Calculated properties

At the DFT (PBEsol) level, MgZn3Ge4O12 [C2] shows a shear modulus (Hill average) of 50.18 GPa, a Young's modulus (Hill average) of 129.7 GPa, a highest zone-centre vibration of the computed cell of 808.9 cm⁻¹, an energy of mixing from MgGeO3 and ZnGeO3 in the C2/c structure of -1.362 meV/atom, a Poisson's ratio (Hill average) of 0.292 and a longitudinal speed of sound in a polycrystal of 5.708 km/s.
According to GW (G0W0@r2SCAN), Ga5As2Sb3 [Imm2] (keeping the Al5As2Sb3 lattice) has a theoretical band gap of 0.7 eV.
As measured, In (I4/mmm) has a volume of 26.14 Å³/atom (diffraction). According to hybrid DFT (HSE06), hcp indium has a volume of 27 Å³/atom.
When Bi2Te3 (R-3m) is measured, the volume is 33.87 Å³/atom (diffraction). According to DFT (PBEsol), bismuth telluride [R-3c] has a volume of 37 Å³/atom.
Experiment gives CO2 (Pa-3) at ambient pressure a volume of 14.82 Å³/atom (150 K, diffraction). At the DFT (LDA) level, carbon dioxide [R-3c] (pressure: 3 GPa) shows a volume of 11 Å³/atom.
At the DFT (PBEsol) level, La2Ni2Zn [C2/m] shows a density of states within about 0.4 eV of the Fermi level of 0.800 states/eV per atom.
At the hybrid DFT (HSE06) level, Y3PdAg2 [P4/mmm] shows a volume of 23 Å³/atom.
According to DFT (r2SCAN), MnAlSn [Pnma] (+1.6% biaxial (001) strain at constant perpendicular cell length) has a theoretical band gap of 0.7 eV.
According to DFT (PBEsol), NbMnRuIr [F-43m] (+1% (111) biaxial strain) (remark: without LO-TO splitting) has a highest zone-center phonon frequency of 232 cm-1.
According to hybrid DFT (HSE06), MgCdZn2 [I4/mmm] (keeping the MgAuZn2 lattice) has a density of states within about 0.2 eV of the Fermi level of 0.262 states/eV per atom and a mean Fermi velocity of 11.95 10⁵ m/s.
At the SevenNet-l3i5 (machine-learned potential) level, Sc2NiZn [Amm2] (on the lattice of Y2NiZn) shows a lowest optical phonon at the zone centre (negative if imaginary) of 33.43 cm⁻¹.
According to PET-OMAD-S (machine-learned potential), Zn4OTe3 [P-43m] (+3% biaxial (001) strain at constant perpendicular cell length) has an energy relative to the unstrained cell of 16.49 meV/atom and a mean in-plane stress, positive in tension of 3.565 GPa.
At the optPBE-vdW level, vanadium aluminum carbide MAX phase (-1.5% biaxial (10-10) strain at constant perpendicular cell length) shows a density of states within about 0.2 eV of the Fermi level of 0.569 states/eV per atom, an energy relative to the unstrained cell of 7.427 meV/atom and a mean in-plane stress, positive in tension of -6.694 GPa.
At the r2SCAN+D3(BJ)-ATM level, ZrVBr6 [P-31m] (at 4.5 GPa) shows a volume of 25 Å³/atom.
At the PET-OMAD-S (machine-learned potential) level, PbHg2ZnS4 [I-42m] shows an elastic constant C44 of 11.82 GPa, a Poisson's ratio (Hill average) of 0.449, a longitudinal speed of sound in a polycrystal of 3.041 km/s, a transverse speed of sound in a polycrystal of 0.925 km/s and an elastic Debye temperature of 106.7 K.
At the DFT (r2SCAN) level, Pb2SiS4 [P21/m] shows a lowest optical phonon at the zone centre (negative if imaginary) of -63.87 cm⁻¹.
According to PET-OMAD-S (machine-learned potential), CuGeSbTe [R3m] (remark: without LO-TO splitting) has a highest zone-center phonon frequency of 231 cm-1.
According to r2SCAN+SOC, TaRu3Zn2 [P4/mmm] has a volume of 14 Å³/atom.
At the hybrid DFT (HSE06) level, Na3TaSe4 [I-42m] shows an elastic constant C44 of 5.91 GPa, a highest zone-centre vibration of the computed cell of 275.8 cm⁻¹, a Poisson's ratio (Hill average) of 0.379, a longitudinal speed of sound in a polycrystal of 2.743 km/s, a transverse speed of sound in a polycrystal of 1.210 km/s and an elastic Debye temperature of 127.3 K.
Experiment gives Fe (Fm-3m) at ambient pressure a volume of 11.58 Å³/atom (diffraction). According to DFT (r2SCAN), Fe [Fm-3m] (at 5 GPa) (remark: doubtful) has a volume of 10 Å³/atom.
At the rVV10 level, manganese diselenide [P-3m1] (keeping the MnS2 lattice) shows a theoretical band gap of 0.0 eV.
According to GFN1-xTB (tight binding), CGe4Si [P3m1] has a volume of 20 Å³/atom.
According to DFT (PBEsol), BaLaCa2Pt [P4/mmm] has a density of states within about 0.2 eV of the Fermi level of 0.822 states/eV per atom, a shear modulus (Hill average) of 16.79 GPa, a Young's modulus (Hill average) of 43.03 GPa, an elastic constant C11 of 56.14 GPa, an elastic constant C12 of 14.19 GPa and an elastic constant C13 of 18.55 GPa.
At the HSE06+D3 level, hafnium disulfide [R-3m] (+1% strain along the [0001] axis, no transverse cell relaxation) shows a theoretical smallest direct gap of 2.958 eV, an energy relative to the unstrained cell of 0.007 meV/atom and a uniaxial stress, positive in tension of 0.198 GPa.